{"formula": "CoGa5La", "sg": "P4/mmm, no. 123", "xc": "MACE-MPA-0 (machine-learned potential)", "remark": "without LO-TO splitting", "highest optical phonon frequency at Γ [cm^-1]": 217}
{"formula": "PbSn", "sg": "R-3m, no. 166", "case": "[1-100] axis strained uniaxially by -3%", "xc": "DFT-LDA", "calculated band gap Eg [eV]": 0.0}
{"formula": "CV2", "sg": "P-3m1, no. 164", "xc": "r2SCAN+SOC", "density of states N(E) averaged over approximately EF ± 0.4 eV [states/eV per atom]": 0.520}
{"formula": "Ni2In3", "sg": "P-3m1", "case": "+0.8% uniaxial strain along [11-20]", "xc": "DFT (PBEsol)", "V/N [Å³/atom]": 17, "experiment": "unstrained Ni2In3 (P-3m1): volume 17.65 Å³/atom (diffraction)"}